Simulation summary

PBEsol+SOC run on HfMo3 (P4/mmm, tetragonal) finished: theoretical band gap = 0.00 eV
PET-MAD-S 1.6 (machine-learned potential) run on MgLa4Zn (P4/mmm, tetragonal) finished: lowest optical phonon at the zone centre (negative if imaginary) = 46.70 cm⁻¹
r2SCAN meta-GGA run on rock-salt BaO (Fm-3m, cubic) (remark: without LO-TO splitting) finished: top optical phonon = 105 cm⁻¹ [lab value: highest zone-centre phonon 146 cm⁻¹ (infrared TO mode)]
HSE06 hybrid DFT run on Li2GeSe2Te (Imm2, orthorhombic), +3% biaxial strain in the (001) plane, other dimensions held finished: theoretical smallest direct gap = 1.843 eV